Calculated properties

## CuZnP2O7 in C2, As dopant on an O site (As_{O}) (site 1 of 4), 1 of 28 replaced
HSEsol results
calculated widest gap near the Fermi level: 1.950 eV
calculated gap between filled and empty levels: 1.826 eV
net spin moment of the cell: 3 μB
largest spin moment on one atom: 0.799 μB

## InGaAl3P5 in P1
MGGAC results
calculated widest gap near the Fermi level: 2.075 eV
calculated gap between filled and empty levels: 2.075 eV

## ZrSn3SSe7 in P1, neutral Se antisite on the Sn site (Se_{Sn}) (site 1 of 3), 24-atom supercell
HSE06+D3(BJ) results
calculated widest gap near the Fermi level: 0.335 eV
calculated gap between filled and empty levels: 0.335 eV

## ZrBr2I2 in P-1, neutral Cu at an interstitial site (Cu_{i}), 30-atom supercell
HSE06+D3(BJ) results
calculated widest gap near the Fermi level: 1.727 eV
calculated gap between filled and empty levels: 0.970 eV
net spin moment of the cell: 1 μB
largest spin moment on one atom: 0.286 μB

## MgTa2O6 in P42/mnm, Pt substituting for Mg, 1 in 4
SG4 results
calculated widest gap near the Fermi level: 0.614 eV
calculated gap between filled and empty levels: 0.614 eV
experiment: undoped MgTa2O6 (P42/mnm): band gap = 4.28 eV (absorption edge in optical transmission)

## SiGe in P4122
DSH results
calculated widest gap near the Fermi level: 0.944 eV
calculated gap between filled and empty levels: 0.944 eV
experiment: Si0.5Ge0.5 (alloy, amorphous): optical gap = 1.45 eV (film, hydrogenated a-Si,Ge:H, about 50 at.% Ge, glow discharge, Tauc plot)

## Ba2IrO4 in P4/mmm, neutral O-site vacancy (V_{O}), 28-atom supercell
CAM-B3LYP results
remark: not the ground state
calculated widest gap near the Fermi level: 4.388 eV
calculated gap between filled and empty levels: 4.388 eV
net spin moment of the cell: 8 μB
largest spin moment on one atom: 1.488 μB
experiment: Ba2IrO4 (I4/mmm): band gap = 0.11 eV (film, 295 K, optical absorption edge)

## ordered LiCl0.5Br0.5 in P-4m2, neutral Br antisite on the Cl site (Br_{Cl}), 32-atom supercell
PBEsol results
calculated widest gap near the Fermi level: 5.091 eV
calculated gap between filled and empty levels: 5.091 eV

## YVO4 in Cmcm, In dopant on an Y site (In_{Y}), 1 of 6 replaced
PBEsol+U results
calculated widest gap near the Fermi level: 3.506 eV
calculated gap between filled and empty levels: 3.506 eV
experiment: undoped YVO4 (I41/amd): band gap = 3.5 eV

## BaVO3Cl in Pnma, S dopant on an O site (S_{O}) (2-fold site), 1 of 24 replaced
HISS results
calculated widest gap near the Fermi level: 3.530 eV
calculated gap between filled and empty levels: 3.530 eV

## ZnGeO3 ilmenite
HISS results
calculated widest gap near the Fermi level: 5.831 eV
calculated gap between filled and empty levels: 5.831 eV

## Cs2NaAlF6 in Fm-3m, S substituting for F, 1 in 24
HSE06 results
calculated widest gap near the Fermi level: 4.202 eV
calculated gap between filled and empty levels: 1.526 eV
net spin moment of the cell: 1 μB
largest spin moment on one atom: 0.526 μB